We ran MACE-MPA-0+D3(BJ) (machine-learned potential) on La3O8Re in Cmcm and found that its volume is 14 Å³/atom. When La3O8Re (P21/m) is measured, the volume is 13.90 Å³/atom (diffraction). We ran GGA-PBEsol on Hf5N6Sn in C2/m and found that its volume is 12 Å³/atom. We ran MACE-MPA-0 (machine-learned potential) on CrFe4 in C2/m (+1.2% uniaxial strain along [001]) and found that its volume is 12 Å³/atom. We ran LDA on Ag2O4SnZn in P-3m1 and found that its volume is 13 Å³/atom. When N3Ta2 in P-3m1 is calculated with GGA-PBEsol, the volume is 10 Å³/atom. We ran GGA-PBEsol on ordered In0.25Ga0.25Al0.5N in P-42m and found that its volume is 12 Å³/atom. We ran PET-OMat-S (machine-learned potential) on ordered In0.5Al0.5N in P3m1 and found that its volume is 13 Å³/atom. We ran GGA-PBE on In2AlGaO6 in R3 (+1.2% biaxial strain in the (0001) plane) and found that its volume is 11 Å³/atom. We ran MACE-MPA-0 (machine-learned potential) on delta1-MoN and found that its volume is 10 Å³/atom. When MoN (P63mc) is measured, the volume is 10.01 Å³/atom (diffraction). We ran GGA-PBEsol on Nb3O8Zr in Pmm2 and found that its volume is 19 Å³/atom. We ran MACE-MPA-0 (machine-learned potential) on ordered Sc0.6Al0.2Ga0.2N in Imm2 and found that its volume is 11 Å³/atom. When GeSi5 in I-4m2 is calculated with r²SCAN, the volume is 21 Å³/atom.